* ScAuOSe (space group Cmme, no. 67): r2SCAN formation enthalpy -1.91 eV per atom
* Ca3AgMg2 (space group P4/mmm): LAK density of electronic states g(E) within roughly 0.2 eV on either side of the Fermi level 0.743 states/eV per atom
* Zr2Cu2Si2AsP (space group P4mm, no. 99): PBEsol volume per atom 15.3 A^3/atom
* PbZn3TeSe3 (space group Pm): BEEF-vdW (remark: doubtful: the result may have an error that comes from the set-up or the analysis; without LO-TO splitting) highest phonon wavenumber at q = 0 (without LO–TO splitting) 196 cm^-1
* Cd3Mg4S6Se (space group R3m): PBEsol harmonic mean of the directional hole effective masses 0.494 m₀, modulus of rigidity (Hill average) 17.27 GPa, Young's modulus (Voigt–Reuss–Hill average) 47.08 GPa, c11 87.07 GPa, c12 46.03 GPa
* YAlO3 (space group R32, no. 155): MS1 volume per atom 11.4 A^3/atom; vs lab value: YAlO3 (P63/mmc): volume = 12.34 Å³/atom (diffraction)
* wurtzite CdSe, -1% biaxial strain in the (10-10) plane: vdW-DF volume per atom 30.7 A^3/atom; vs lab value: unstrained CdSe (P63mc): volume = 28.05 Å³/atom (diffraction)
* Sc2RuZn2 (space group I4/mmm, no. 139): r2SCAN a 3.248 Å, lattice parameter c 16.01 Å, density 6.327 g/cc, mean nearest-neighbour (NN) spacing 2.698 Å
* CaYCuSe3 (space group Cmcm, no. 63): r2SCAN formation enthalpy -1.74 eV per atom
* PbSn3Se4 (space group Cmmm, no. 65): vdW-DF3-opt2 formation enthalpy -0.50 eV per atom
* Rb2KTlCl4 (space group P2/m, no. 10): PBEsol (remark: without LO-TO splitting) highest phonon wavenumber at q = 0 (without LO–TO splitting) 152 cm^-1
* Ir2CuAl (space group P4/mmm, no. 123): HSEsol density of electronic states g(E) within roughly 0.2 eV on either side of the Fermi level 0.684 states/eV per atom, mean magnitude of the group velocity on the Fermi surface 4.074 10⁵ m/s
* ordered W0.5Mo0.5Pt (space group Pmmm, no. 47), on the lattice of WMoRh2: HSE06 theoretical electronic band gap 0.00 eV
* CsCdCuSe2 (space group Cmme, no. 67), on the lattice of CsMgCuSe2: HSE06 mean nearest-neighbour (NN) spacing 2.641 Å, mean bond length between the Cd site and its 4 nearest neighbours 2.692 Å
* CoPd5 (space group P-62m), +2.25% biaxial strain in the (10-10) plane, other dimensions held: MEAM (force field) total energy per atom referenced to zero strain 21.03 meV per atom, average in-plane normal stress (+ tensile, − compressive) 10.01 GPa
* Ba2SeF2 (space group I4/mmm): HSE06 theoretical direct band gap 3.836 eV
* TiMo3Si2C6 (space group P3m1, no. 156), +0.75% uniaxial strain along [0001]: r2SCAN theoretical electronic band gap 0.00 eV
* Rh2CuAl (space group P4/mmm): PET-OMat-S (machine-learned potential) volume per atom 13.2 A^3/atom
* CaMg3H4P4 (space group P2, no. 3): MACE-MPA-0 (machine-learned potential) (remark: doubtful: it relaxed to a cell whose proportions differ from the given one's by over 8%; without LO-TO splitting) highest phonon wavenumber at q = 0 (without LO–TO splitting) 2094 cm^-1
* WRuNi2 (space group I-4m2, no. 119): HSE06 volume per atom 12.4 A^3/atom
* MnGa (space group Cmcm, no. 63): r2SCAN total magnetic moment per atom 1.69 μB/atom
* YAu2Sn (space group I4/mmm, no. 139): vdW-DF2 volume per atom 23.8 A^3/atom
* Li2Ca2AsP (space group P-4m2, no. 115): PET-OMat-S (machine-learned potential) incompressibility 37 GPa
* LiCa2AgBr6 (space group R3, no. 146), +3% uniaxial strain along [1-100]: PBEsol minimum optical phonon frequency ω_min at the Γ point (imaginary modes negative) 42.25 cm^-1